Relaxed structures from a DFT study of C on S's site in ZnS (F-43m)

They can include metastable forms and reference structures, such as a clean host or a free molecule. Learned potentials proposed many of the starting structures, and made any amorphous part.

A periodic cell (CS26Zn27, charge +4), relaxed in DD-RSH-CAM with forces of up to 0.13 eV/Å left:
54
Lattice="-8.0852 0 8.0852 0 8.0852 8.0852 -8.0852 8.0852 0" pbc="T T T"
Zn -5.492 5.448 0.097
Zn -8.049 5.386 2.721
Zn -10.789 8.067 2.722
Zn -2.889 5.614 2.964
Zn -5.063 7.911 3.07
Zn -8.137 10.773 3.12
S -3.969 3.964 4.054
S -6.728 6.769 4.074
S -9.445 9.312 4.153
Zn -7.934 2.878 5.168
Zn -5.28 5.429 5.346
Zn -10.784 5.45 5.383
Zn -2.62 7.947 5.435
Zn -13.466 8.091 5.401
Zn -8.048 8.059 5.524
Zn -10.728 10.736 5.477
Zn -5.398 10.763 5.489
Zn -8.057 13.419 5.492
S -6.647 4.062 6.658
S -9.454 6.7 6.803
S -3.985 6.716 6.798
S -12.108 9.367 6.78
S -6.706 9.412 6.812
S -9.406 12.092 6.797
Zn -5.046 2.97 7.834
Zn -7.839 5.571 7.88
C -8.663 1.682 8.068
Zn -5.371 8.058 8.129
Zn -8.048 10.774 8.141
Zn -3.147 10.916 8.074
Zn -10.737 13.434 8.137
Zn -10.705 8.12 8.154
Zn -8.027 15.972 8.22
S -8.857 3.059 9.003
S -6.729 6.699 9.48
S -12.124 6.779 9.459
S -9.396 9.436 9.481
S -4.047 9.418 9.482
S -12.105 12.108 9.52
S -6.724 12.12 9.493
S -9.44 14.789 9.506
Zn -8.058 8.102 10.777
Zn -10.712 10.77 10.806
Zn -5.404 10.763 10.808
Zn -13.449 13.484 10.808
S -9.455 12.2 12.13
S -12.143 14.841 12.139
S -9.326 6.695 12.157
S -6.722 9.406 12.151
S -14.763 12.12 12.181
S -11.996 9.482 12.287
S -9.608 9.805 14.729
S -12.265 12.326 14.804
S -14.833 14.87 14.857

A periodic cell (CS26Zn27, charge +3, net moment 1 μB), relaxed in DD-RSH-CAM with forces of up to 0.23 eV/Å left:
54
Lattice="-8.0852 0 8.0852 0 8.0852 8.0852 -8.0852 8.0852 0" pbc="T T T"
Zn -5.477 5.441 0.075
Zn -8.02 8.007 0.21
Zn -8.058 5.393 2.694
Zn -2.869 5.639 2.986
Zn -5.039 7.935 3.07
Zn -8.241 10.877 3.097
S -3.951 3.963 4.038
S -6.72 6.783 4.034
S -9.429 9.293 4.14
Zn -7.993 2.827 5.164
Zn -5.283 5.441 5.326
Zn -10.781 5.434 5.39
Zn -8.045 8.023 5.532
Zn -2.563 8.047 5.537
Zn -10.72 10.715 5.463
Zn -5.405 10.767 5.495
Zn -8.053 13.456 5.526
S -6.637 4.059 6.583
S -9.416 6.646 6.82
S -3.983 6.724 6.779
S -12.087 9.337 6.768
S -6.714 9.398 6.811
S -9.414 12.085 6.795
Zn -5.102 2.928 7.792
Zn -7.959 5.307 7.997
C -8.486 1.811 8.118
Zn -5.407 8.011 8.127
Zn -10.676 8.086 8.134
Zn -8.052 10.767 8.139
Zn -3.057 10.874 8.09
Zn -10.758 13.428 8.134
S -8.92 3.261 9.027
S -6.778 6.644 9.444
S -12.115 6.776 9.463
S -9.396 9.425 9.477
S -4.061 9.375 9.461
S -12.149 12.082 9.486
S -6.721 12.117 9.482
S -9.445 14.787 9.48
Zn -8.046 8.077 10.762
Zn -10.725 10.779 10.784
Zn -5.383 10.756 10.782
Zn -13.477 13.483 10.798
Zn -10.798 16.133 10.801
S -6.711 9.402 12.112
S -9.463 12.208 12.088
S -12.159 14.819 12.148
S -9.332 6.738 12.2
S -14.785 12.134 12.204
S -11.98 9.5 12.302
Zn -5.403 8.086 13.481
S -9.507 9.86 14.746
S -12.239 12.286 14.82
S -14.846 14.907 14.906

A periodic cell (CS26Zn27, charge +2, net moment 2 μB), relaxed in DD-RSH-CAM with forces of up to 0.11 eV/Å left:
54
Lattice="-8.0852 0 8.0852 0 8.0852 8.0852 -8.0852 8.0852 0" pbc="T T T"
Zn -10.772 8.064 2.722
Zn -2.897 5.594 2.918
Zn -5.233 7.932 2.923
Zn -8.141 10.843 3.311
S -4.001 3.966 4.012
S -6.804 6.759 4.029
S -9.509 9.345 4.239
Zn -5.354 5.398 5.306
Zn -5.391 0.004 5.387
Zn -8.08 8.031 5.537
Zn -5.326 10.773 5.541
Zn -10.853 10.775 5.553
Zn -8.074 13.548 5.553
S -6.719 4.041 6.55
S -4.047 6.736 6.684
S -9.454 6.656 6.834
S -12.228 9.417 6.847
S -6.723 9.418 6.797
S -9.443 12.137 6.787
Zn -7.903 5.393 7.971
Zn -2.694 10.596 7.972
Zn -8.085 0.188 8.082
Zn -5.587 2.692 8.08
Zn -2.726 5.423 8.095
Zn -10.758 8.123 8.099
Zn -5.359 8.055 8.102
Zn -8.091 10.78 8.113
Zn -5.425 13.451 8.101
C -7.472 2.076 8.963
S -8.673 3.273 9.193
S -6.713 6.689 9.441
S -12.149 6.757 9.427
S -3.998 9.408 9.441
S -12.231 12.105 9.376
S -6.747 12.127 9.449
S -9.414 14.919 9.384
S -9.439 9.437 9.455
Zn -8.056 8.092 10.732
Zn -10.819 10.825 10.707
Zn -5.398 10.754 10.73
Zn -8.128 13.509 10.708
Zn -13.451 13.465 10.806
S -9.475 12.166 12.043
S -9.355 6.692 12.101
S -6.712 9.406 12.082
S -12.144 9.495 12.122
S -12.123 14.815 12.155
S -14.726 12.201 12.332
Zn -8.106 10.8 13.307
Zn -10.785 8.045 13.397
Zn -10.767 13.466 13.469
S -9.43 9.41 14.636
S -12.042 12.148 14.923
S -14.803 14.92 14.935

A periodic cell (CS26Zn27, net moment 2 μB), relaxed in DD-RSH-CAM with forces of up to 0.13 eV/Å left:
54
Lattice="-8.0852 0 8.0852 0 8.0852 8.0852 -8.0852 8.0852 0" pbc="T T T"
Zn -8.066 5.451 2.674
S -4.036 4.026 4.042
S -6.699 6.77 4.031
S -9.407 9.404 4.027
Zn -10.78 5.398 5.387
Zn -5.39 5.383 5.386
Zn -8.067 8.061 5.402
Zn -2.688 8.051 5.392
Zn -10.774 10.77 5.391
S -6.73 9.433 6.74
S -9.427 12.113 6.741
S -6.737 4.008 6.75
S -9.433 6.728 6.751
S -4.044 6.718 6.75
S -12.148 9.406 6.752
Zn -7.989 0.237 8.135
Zn -10.784 2.713 8.073
Zn -13.484 5.449 8.108
Zn -8.085 5.371 8.088
Zn -10.786 8.067 8.111
Zn -5.389 8.086 8.089
Zn -13.58 10.664 8.124
Zn -8.073 10.777 8.097
Zn -10.769 13.471 8.1
S -9.394 3.993 9.448
S -6.737 6.725 9.43
S -9.436 9.435 9.438
S -4.038 9.438 9.425
S -12.172 12.068 9.406
S -6.734 12.14 9.431
S -9.39 14.881 9.383
S -12.155 6.783 9.485
C -14.799 9.326 9.454
Zn -13.56 8.292 10.738
Zn -16.09 10.669 10.722
Zn -10.78 5.383 10.768
Zn -8.081 8.086 10.774
Zn -2.688 8.071 10.753
Zn -10.782 10.792 10.787
Zn -5.396 10.782 10.769
Zn -13.475 13.452 10.768
S -9.418 6.717 12.119
S -6.741 9.435 12.123
S -14.822 12.083 12.104
S -9.426 12.169 12.097
S -12.128 14.812 12.106
S -12.102 9.443 12.158
Zn -8.104 10.803 13.446
Zn -5.401 8.065 13.458
Zn -13.453 10.794 13.495
Zn -16.156 13.47 13.482
S -9.449 9.453 14.796
S -12.137 12.169 14.843
S -14.849 14.869 14.846

A periodic cell (CS26Zn27, charge -2), relaxed in DD-RSH-CAM:
54
Lattice="-8.0852 0 8.0852 0 8.0852 8.0852 -8.0852 8.0852 0" pbc="T T T"
Zn -5.387 2.702 2.695
Zn -8.092 5.438 2.703
Zn -10.733 8.081 2.702
S -4.04 4.046 4.042
S -6.706 6.754 4.024
S -9.417 9.463 4.03
Zn -8.09 8.082 5.344
Zn -8.084 2.702 5.442
Zn -10.777 5.387 5.39
Zn -5.412 5.4 5.387
Zn -13.465 8.081 5.433
Zn -10.779 10.769 5.389
S -9.421 6.733 6.744
S -4.04 6.74 6.736
S -6.737 9.431 6.727
S -9.429 12.131 6.736
S -6.693 4.025 6.755
S -12.137 9.461 6.75
Zn -10.727 2.701 8.083
Zn -8.084 5.341 8.083
Zn -13.465 5.436 8.076
Zn -10.82 8.081 8.077
Zn -5.388 8.09 8.083
Zn -8.084 10.787 8.083
Zn -10.777 13.485 8.105
Zn -15.941 8.321 8.31
Zn -13.694 10.565 8.306
S -6.734 6.725 9.433
C -14.822 9.448 9.429
S -9.439 9.431 9.431
S -4.03 9.43 9.435
S -12.14 12.112 9.393
S -6.736 12.138 9.433
S -9.414 14.838 9.403
S -9.412 4.024 9.474
S -12.143 6.755 9.46
Zn -13.703 8.321 10.548
Zn -15.946 10.565 10.556
Zn -10.78 5.4 10.755
Zn -8.083 8.089 10.78
Zn -10.828 10.788 10.782
Zn -13.47 13.427 10.782
S -9.431 6.739 12.128
S -12.146 9.396 12.105
S -6.732 9.431 12.138
S -14.86 12.11 12.11
S -9.424 12.112 12.125
S -12.129 14.818 12.122
Zn -13.471 10.787 13.423
Zn -10.78 8.12 13.473
Zn -16.145 13.485 13.474
S -9.409 9.394 14.844
S -12.128 12.111 14.826
S -14.849 14.839 14.84

A periodic cell (CS26Zn27, charge -1, net moment 1 μB), relaxed in DD-RSH-CAM:
54
Lattice="-8.0852 0 8.0852 0 8.0852 8.0852 -8.0852 8.0852 0" pbc="T T T"
Zn -5.389 2.698 2.69
Zn -8.096 5.406 2.699
Zn -10.719 8.103 2.675
S -4.032 4.027 4.047
S -6.724 6.727 4.039
S -9.347 9.487 3.963
Zn -8.079 8.1 5.347
Zn -10.779 5.402 5.386
Zn -5.395 5.378 5.394
Zn -13.481 8.1 5.431
Zn -10.779 10.738 5.389
S -4.038 6.724 6.734
S -9.457 6.789 6.725
S -6.73 9.436 6.728
S -9.439 12.112 6.731
S -6.76 4.044 6.757
S -12.211 9.486 6.814
Zn -10.734 2.686 8.074
Zn -13.46 5.404 8.079
Zn -8.112 5.427 8.064
Zn -10.837 8.104 8.099
Zn -5.381 8.09 8.075
Zn -8.084 10.779 8.084
Zn -10.787 13.463 8.098
Zn -15.969 8.216 8.231
Zn -13.763 10.715 8.318
S -9.384 4.027 9.43
S -6.734 6.749 9.434
C -14.822 9.324 9.431
S -9.441 9.437 9.438
S -4.034 9.434 9.428
S -12.171 12.112 9.432
S -6.738 12.127 9.429
S -9.407 14.824 9.399
S -12.148 6.742 9.462
Zn -15.88 10.715 10.543
Zn -13.672 8.216 10.63
Zn -10.772 5.377 10.761
Zn -8.092 8.09 10.786
Zn -10.824 10.773 10.792
Zn -13.444 13.51 10.8
S -9.436 6.723 12.126
S -12.155 9.384 12.105
S -6.738 9.435 12.13
S -14.798 12.129 12.106
S -9.445 12.118 12.125
S -12.1 14.878 12.137
Zn -13.448 10.777 13.449
Zn -10.778 8.099 13.474
Zn -8.106 10.775 13.497
Zn -16.165 13.463 13.466
S -9.401 9.386 14.844
S -12.108 12.118 14.824
S -14.833 14.808 14.825

A periodic cell (CS26Zn27, charge +2), relaxed in DD-RSH-CAM with forces of up to 0.25 eV/Å left:
54
Lattice="-8.0852 0 8.0852 0 8.0852 8.0852 -8.0852 8.0852 0" pbc="T T T"
Zn -5.412 5.405 0.061
Zn -8.078 7.984 0.37
Zn -5.338 2.691 2.65
Zn -2.806 5.692 2.991
Zn -5.001 7.997 3.073
Zn -8.232 10.859 3.21
S -6.758 6.882 3.943
S -3.941 4.026 3.996
S -9.524 9.317 4.2
Zn -7.982 2.934 5.075
Zn -5.247 5.572 5.244
Zn -10.79 5.427 5.39
Zn -8.078 8.04 5.53
Zn -10.862 10.746 5.525
Zn -5.324 10.754 5.565
Zn -8.037 13.456 5.594
S -6.653 4.257 6.426
S -3.937 6.787 6.745
S -9.45 6.672 6.829
S -12.249 9.4 6.803
S -6.728 9.407 6.82
S -9.466 12.084 6.806
Zn -5.934 2.508 7.78
Zn -7.952 5.322 7.997
Zn -5.376 8.037 8.123
Zn -10.764 8.143 8.079
Zn -8.086 10.774 8.146
Zn -2.722 10.761 8.073
Zn -10.969 13.295 8.125
C -7.876 1.853 8.202
S -8.691 3.232 9.092
S -12.439 11.889 9.306
S -6.749 6.676 9.441
S -3.992 9.405 9.426
S -9.593 14.718 9.447
S -12.102 6.788 9.479
S -9.458 9.438 9.468
S -6.726 12.132 9.47
Zn -8.029 8.129 10.734
Zn -10.879 10.839 10.674
Zn -13.484 13.383 10.746
Zn -8.1 13.504 10.74
Zn -10.843 16.111 10.831
S -9.543 12.213 12.003
S -6.676 9.438 12.08
S -12.214 14.762 12.136
S -9.257 6.757 12.216
S -14.749 12.115 12.303
S -11.891 9.5 12.354
Zn -5.432 8.053 13.486
Zn -10.49 8.098 13.683
S -9.08 9.783 14.823
S -12.083 12.192 14.919
S -14.849 14.897 14.981

A periodic cell (CS26Zn27, charge -1, net moment 1 μB), relaxed in HSE06:
54
Lattice="-8.0852 0 8.0852 0 8.0852 8.0852 -8.0852 8.0852 0" pbc="T T T"
Zn -7.973 8.221 0.291
Zn -5.394 2.691 2.706
Zn -8.076 5.397 2.725
Zn -2.692 5.386 2.695
Zn -10.779 8.088 2.713
S -6.689 6.753 4.002
S -9.378 9.476 3.957
S -4.035 4.03 4.052
Zn -8.068 8.097 5.307
Zn -10.778 5.388 5.39
Zn -5.41 5.384 5.398
Zn -10.779 10.741 5.391
Zn -8.074 2.684 5.482
Zn -13.494 8.101 5.475
S -4.037 6.727 6.738
S -9.424 6.768 6.704
S -6.735 9.432 6.71
S -9.431 12.115 6.729
S -6.696 4.013 6.809
S -12.179 9.476 6.825
Zn -8.086 5.405 8.05
Zn -10.781 8.094 8.073
Zn -5.392 8.091 8.07
Zn -8.077 10.776 8.077
Zn -10.778 13.468 8.086
Zn -13.64 10.688 8.441
S -9.447 4.048 9.388
S -12.111 6.715 9.411
S -6.735 6.743 9.431
C -14.813 9.349 9.433
S -9.42 9.433 9.443
S -4.048 9.432 9.43
S -6.739 12.117 9.438
S -12.111 12.137 9.48
S -9.446 14.8 9.457
Zn -7.926 2.594 10.423
Zn -13.586 8.216 10.5
Zn -8.078 8.088 10.796
Zn -10.77 10.774 10.822
Zn -13.474 13.49 10.817
S -9.434 6.729 12.133
S -12.141 9.379 12.084
S -14.858 12.093 12.061
S -6.741 9.436 12.157
S -9.404 12.107 12.166
S -12.137 14.852 12.168
Zn -13.483 10.768 13.389
Zn -10.779 8.106 13.478
Zn -16.142 13.471 13.468
S -12.153 12.112 14.789
S -9.413 9.377 14.874
S -14.866 14.841 14.871
Zn -10.792 10.773 16.127
Zn -13.485 13.481 16.147

A periodic cell (CS26Zn27, charge -1, net moment 1 μB), relaxed in DD-RSH-CAM with forces of up to 0.14 eV/Å left:
54
Lattice="-8.0852 0 8.0852 0 8.0852 8.0852 -8.0852 8.0852 0" pbc="T T T"
Zn -5.387 2.709 2.69
Zn -8.072 5.468 2.678
Zn -10.745 8.088 2.681
S -6.692 6.784 4.017
S -4.051 4.045 4.058
S -9.446 9.436 4.061
Zn -5.417 5.396 5.405
Zn -8.082 8.08 5.372
Zn -2.692 8.094 5.407
Zn -10.788 10.791 5.411
S -9.415 6.711 6.736
S -12.131 9.387 6.727
S -6.739 9.432 6.741
S -6.722 3.981 6.766
S -4.04 6.726 6.753
S -9.437 12.138 6.759
Zn -10.756 2.729 8.09
Zn -8.092 5.34 8.097
Zn -13.465 5.448 8.089
Zn -10.787 8.054 8.088
Zn -5.391 8.091 8.089
Zn -8.082 10.79 8.093
Zn -10.784 13.482 8.136
Zn -7.875 0.316 8.163
Zn -13.672 10.474 8.162
S -6.741 6.722 9.427
S -9.439 9.426 9.427
S -4.034 9.438 9.429
S -12.205 12.038 9.373
S -6.731 12.147 9.429
S -9.365 14.905 9.376
S -9.412 4.013 9.484
S -12.137 6.763 9.471
C -14.835 9.439 9.535
Zn -13.587 8.338 10.641
Zn -16.036 10.565 10.655
Zn -10.78 5.396 10.78
Zn -8.09 8.084 10.777
Zn -10.817 10.791 10.768
Zn -13.495 13.41 10.762
S -9.43 6.737 12.14
S -12.115 9.436 12.148
S -6.736 9.431 12.118
S -14.865 12.1 12.118
S -9.43 12.152 12.08
S -12.126 14.791 12.074
Zn -13.464 16.139 13.442
Zn -13.478 10.801 13.461
Zn -8.103 10.812 13.452
Zn -16.154 13.489 13.493
Zn -10.781 13.479 13.461
S -9.427 9.454 14.813
S -12.132 12.142 14.827
S -14.831 14.87 14.839
